Benchmark for Sr4Pd5P5 (Cmcm)

Volume: calculated: r2SCAN meta-GGA 20.28 Å³/atom | expt.: 20.08 Å³/atom (diffraction)